Calculated properties

LDA gives Ca3Ag2 [P4/mbm] a N(E) within ~0.2 eV of E_F of 0.753 states/eV per atom.
PBEsol predicts that the neutral sulfur vacancy (V_S) in PdS [P-3m1] ((0001) biaxial strain ε = +2%, 36-atom cell, Pd-rich limit) has a formation enthalpy of 0.1 eV.
MACE-MPA-0 (machine-learned potential) predicts that Mg3La3PdIn2 [P-62m] has a G_VRH of 29.30 GPa, a Young's modulus (Voigt–Reuss–Hill average) of 73.65 GPa, a stiffness matrix element C11 of 82.75 GPa, a stiffness matrix element C12 of 28.21 GPa, a stiffness matrix element C13 of 39.21 GPa and a stiffness matrix element C33 of 76.08 GPa.
PBEsol predicts that iodine incorporated on the tellurium sublattice (I_Te) (site 3 of 6) in a sheet of SnSb3Te6 (substitution level 1/12) (remark: doubtful) has a N(E) within ~0.4 eV of E_F of 0.328 states/eV per atom.
As measured, GeS0.25Se0.75 (alloy, Pnma) has a band gap of 1.27 eV (nanostructure, diffuse reflectance). HSE06 predicts that Cl substituting for Se (site 2 of 3) in Ge4SSe3 [Pc] (1 in 12) has a computed largest gap near E_F of 1.015 eV and a computed HOMO-LUMO energy gap ΔE_HL of 0.000 eV.
PET-OMat-S (machine-learned potential) predicts that HfTi2MoN4 [P2/m] has a bulk modulus B_0 of 268 GPa.
PBEsol predicts that K2NiF4-type Sr2TiO4(001) (6.3 Å thick film) has a conduction band minimum below the vacuum level of 2.1 eV.
SCAN predicts that Zr3Pt [Pm-3n] has a N(E) within ~0.4 eV of E_F of 1.038 states/eV per atom.